Computed values

Formula	Symmetry	System	Theory	Remark	Result	lab value
NiAs-type aluminum phosphide	-	V_Al (q = 0) center, 72-atom simulation cell, P-rich chemical potentials	PBEsol	-	E_f 1.8 eV	-
Al2InSb3	Cmc21	-	PBEsol	-	formation enthalpy -0.1 eV/atom	-
monoclinic SnGe11	Pm	V_Ge (q = 0) center (site 9 of 11), 24-atom simulation cell, Sn-rich chemical potentials	PBEsol	-	E_f 1.8 eV	-
rhombohedral Hf3S3Se2Te	R3	nanosheet, layer count 1	r2SCAN+D3(BJ)	-	formation enthalpy -1.5 eV/atom	-
ilmenite cadmium metastannate	R-3	Sc_Sn center, 1 of 8 replaced	r2SCAN+D3(BJ)-ATM	doubtful: it includes the strain energy of another functional's geometry	substitution energy E_sub -2.5 eV	-
monoclinic gallium(III) selenide	C2/m	nanosheet, 2-layer slab	LDA	-	CBM depth below vacuum 4.3 eV	-
A15 V3Au	Pm-3n	Fe_V center, 1 of 24 replaced	PBEsol	-	average DOS within approximately ±0.4 eV of the Fermi level 1.361 states/eV per atom; spin polarisation of the electronic states near the Fermi level -2.55 %; largest local spin magnetic moment μ_spin 1.504 μB	-
monoclinic Na2NiSnO4	P2/m	Na_Ni (q = 0) center, 32-atom cell, μi = μi(pure element)	PBEsol	-	E_f -1.5 eV	-
InP	P42/mnm	(001) surface, 14.6 Å film	r²SCAN	-	CBM depth below vacuum 4.2 eV	InP (cubic, F-43m): electron affinity = 4.4 eV
delafossite CuGaO2	R-3m	Cr substituting for Cu, 14.3% Cr	OFR2	-	net magnetic moment of the simulation cell (spin only) 4.97 μB; largest local spin magnetic moment μ_spin 3.940 μB	-
tetragonal RbClF	I4/mmm	(110) face, film thickness 8.4 Å	HSE06	-	calculated energy gap 5.0 eV	-
AgHS	Ama2	(110) surface, 8.6 Å film	HSE12s	-	calculated energy gap 2.8 eV	-
1T-tin disulfide	-	-	HSE06	-	calculated width of the largest electronic gap close to EF 2.345 eV; calculated electronic gap between occupied and empty levels 2.345 eV	band gap = 2.2 eV (2H, indirect)
La2CoAg	P21/m	(110) surface, 10.3 Å film	mBEEF	doubtful: it includes the strain energy of another functional's geometry	surface energy per unit area 0.7 J/m^2	-
tetragonal Rb2NiBr5	I4mm	(100) face, film thickness 18.6 Å	HISS	doubtful: it includes the strain energy of another functional's geometry	surface energy per unit area 0.1 J/m^2	-
tetragonal Zr2PdAl	P4/mmm	(110) face, film thickness 8.5 Å	r²SCAN	-	nearest-neighbor distance averaged over all atoms 2.840 Å; film thickness (nucleus to nucleus) 6.515 Å; closest atom–atom distance 2.807 Å	-
beta′-molybdenum trioxide	-	Lu_Mo center (site 1 of 2), 1 of 8 replaced	HSE06	doubtful	calculated width of the largest electronic gap close to EF 1.925 eV	undoped MoO3 (orthorhombic layered, Pnma): band gap = 3.0 eV
benitoite-type BaSi4O9	-	-	optB86b-vdW	doubtful: it includes the strain energy of another functional's geometry	formation enthalpy -3.0 eV/atom	-
tetragonal KNaSmTaO5	P4/nmm	(100) face, film thickness 8.5 Å	PBEsol	-	nearest-neighbor distance averaged over all atoms 2.076 Å; closest atom–atom distance 1.808 Å	-
cubic calcium hexafluorosilicate	Fm-3m	V_Ca (q = 0) center, 32-atom simulation cell	r2SCAN+D3(BJ)	-	calculated width of the largest electronic gap close to EF 8.178 eV; calculated electronic gap between occupied and empty levels 0.000 eV	-
orthorhombic calcium ruthenium trioxide	Cmcm	Pt_Ru center, 1 of 6 replaced	vdW-DF2	-	average DOS within approximately ±0.4 eV of the Fermi level 0.724 states/eV per atom	-
Hf2PtS3Se3	-	neutral S vacancy (site 2 of 3) in a sheet, 27-atom cell, from the pure elements	r²SCAN	-	E_f 2.0 eV	-
SnGe2Si3N8	R3m	neutral N vacancy (next to 3 Si and 1 Sn), 28-atom cell	PBEsol	-	calculated width of the largest electronic gap close to EF 1.820 eV; calculated electronic gap between occupied and empty levels 0.000 eV	-
monoclinic Pd3PtGe2	C2/c	Si_Ge center, 1 of 8 replaced	PBEsol	-	substitution energy E_sub -0.6 eV	-